In the lab, GeTe (distorted rock salt, R3m) shows a band gap of 0.6 eV.
Task: estimate the rev-vdW-DF2 result for rock-salt GeTe.
Answer: calculated band gap 0.36 eV

Q: What does r²SCAN give for NaSr3 (Pm-3m)?
A: The volume is 52.4 Å³ per atom.